First-principles data

Ca4PAsI2(010) surface [C2/m, #12] (10.9 Å thick film) was studied in PET-MAD-S 1.6 (machine-learned potential), where its surface formation energy equals 0.8 J m⁻².

ZnCuS2(11-20) surface [P3m1, #156] (5.5 Å thick film) was studied in DFT-PBEsol, where its work function Φ equals 5.8 eV.

CoTaNbO6 [Cm] was studied in DFT-PBE, where its largest on-site spin moment equals 2.721 μB.

Mg3NP [Pnma] was studied in DFT-PBE, where its lattice constant a equals 5.923 Å, its cell length b equals 8.366 Å, its c equals 5.930 Å, its crystallographic density Dx equals 2.665 g cm⁻³, its nearest-neighbor distance averaged over all atoms equals 2.228 Å and its minimum nearest-neighbour distance equals 2.123 Å.

Within DFT (LDA), Sn substituting for Sb (next to 1 Al and 3 Ga) in InGa2Al2Sb5 [R3m] (1 in 20) (remark: doubtful: it includes the strain energy of another functional's geometry) is found to have a substitution energy of 0.6 eV.

Within DFT-PBEsol, a (100) surface slab of PaSb2 (around 9 angstroms thick, outermost antimony swapped out for phosphorus) is found to have a nearest-neighbor distance averaged over all atoms of 2.808 Å, a height difference Δz between the highest and lowest atoms of 6.296 Å and a shortest interatomic distance between a substituted site and the remainder of the film of 2.697 Å.

Within r2SCAN0, neutral antisite bismuth on the tellurium sublattice (site 1 of 6) in Bi2ScSbTe6 [Cm, #8] (periodic cell with 30 atoms) (remark: doubtful) is found to have a M_tot per cell of 0.004 μB and a largest on-site spin moment of 0.001 μB.

AlV [P-6m2, #187] was studied in DFT-PBE, where its average DOS within approximately ±0.4 eV of the Fermi level equals 0.808 states/eV per atom.

wurtzite HgS(11-20) surface (8.3 Å thick film) was studied in rSCAN (remark: doubtful: it includes the strain energy of another functional's geometry), where its surface formation energy equals 0.2 J m⁻².

Within DFT-PBE, Al4Sb2AsP [P-42m] is found to have a harmonic average of the effective mass of holes over crystal directions of 0.203 m0, a shear modulus (VRH average) of 34.78 GPa, an E_Hill of 87.41 GPa, a largest normal-mode wavenumber at the simulation cell's Brillouin-zone center of 366.1 cm⁻¹ and an energy relative to the composition-weighted average of Al4Sb3P and Al4As3P in their P-43m forms of 20.30 meV/atom.

An isolated sheet of ZnSnSe2 [R3m, #160] (layer count 2) was studied in r2SCAN+D3(BJ) (remark: doubtful), where its valence band maximum below the vacuum level equals 4.5 eV.

GaScMgO4 [R3m, #160] was studied in DFT-PBE, where its calculated Eg equals 3.3 eV.

Within PET-OMAD-S (machine-learned potential), Sn2GeSi5 [P1] is found to have a ΔEf of 0.1 eV per atom.

Within HSE06@PBE, a neutral O vacancy (next to 1 Al, 2 Ga and 1 Zn) in Zn2Ga3AlO8 [R-3m] (28-atom cell) is found to have a calculated max. energy gap near EF of 2.518 eV and a calculated E_gap (HOMO-LUMO) of 2.518 eV.

Within PET-MAD-S 1.6 (machine-learned potential), Cu2TlSe2 [I4/mmm] is found to have a ΔEf of -0.3 eV per atom. Experiment gives it a formation enthalpy of -118.6 kJ/mol (298 K, EMF of cells with a Cu+ solid electrolyte).

A sheet of InGaSSe was studied in DFT-PBEsol (remark: doubtful), where its electron affinity (EA) equals 4.4 eV.

A sheet of SnBiSbTe4 [R3m] (1 layer) was studied in RPBE (remark: doubtful), where its valence band maximum below the vacuum level equals 4.8 eV.

Within HSE06@PBE, the (100) surface of In2SeS [Pmn21] (8.1 Å film) is found to have a calculated Eg of 1.5 eV.

InPd2Lu2(100) surface [P4/mbm, #127] (11.4 Å thick film) was studied in DFT-PBEsol, where its average DOS within approximately ±0.2 eV of the Fermi level equals 0.553 states/eV per atom.

Within AM05, NiCo3GeSi3 [Amm2, #38] is found to have an average DOS within approximately ±0.4 eV of the Fermi level of 0.677 states/eV per atom, a spin polarization near the Fermi level of -12.56 % and a largest on-site spin moment of 0.269 μB.

The (001) surface of ZrTi4N5 [Immm] (15.1 Å film) was studied in DFT-PBEsol, where its nearest-neighbor distance averaged over all atoms equals 2.065 Å, its vertical distance between the film's topmost and bottommost nuclei equals 13.60 Å and its minimum nearest-neighbour distance equals 1.970 Å.

Within DFT-PBEsol, a hafnium dopant on a tin site in Heusler SnAg2Li (1/8 substitution) is found to have an average DOS within approximately ±0.4 eV of the Fermi level of 0.290 states/eV per atom.

ZnMg3O4(11-20) surface [R-3m, #166] (7.6 Å thick film) was studied in DFT-PBE, where its valence band maximum below the vacuum level equals 4.7 eV.

A (100) film of In2NP (about 8 Å thick (on the ordered crystal's own axes)) was studied in PBE+D3(BJ), where its valence band maximum below the vacuum level equals 5.2 eV.